Simulation summary

## Na2PdC2 [P-3m1], +2% biaxial strain in the (0001) plane, other dimensions held
DFT (PBEsol) results
remark: without LO-TO splitting
highest zone-center phonon frequency: 1837 cm⁻¹
expt.: unstrained Na2PdC2 (P-3m1): highest zone-centre phonon = 1862 cm⁻¹ (powder, Raman)

## CdZn2O3 [I-4m2, tetragonal]
PET-MAD-S 1.6+D3(BJ) (machine-learned potential) results
remark: without LO-TO splitting
highest zone-center phonon frequency: 530 cm⁻¹

## Hf4SSe6Te [Pm, monoclinic]
PET-MAD-S 1.6+D3(BJ) (machine-learned potential) results
remark: without LO-TO splitting
highest zone-center phonon frequency: 287 cm⁻¹

## ordered CdS0.5Te0.5 [P4/mmm, tetragonal]
DFT (PBE) results
remark: without LO-TO splitting
highest zone-center phonon frequency: 155 cm⁻¹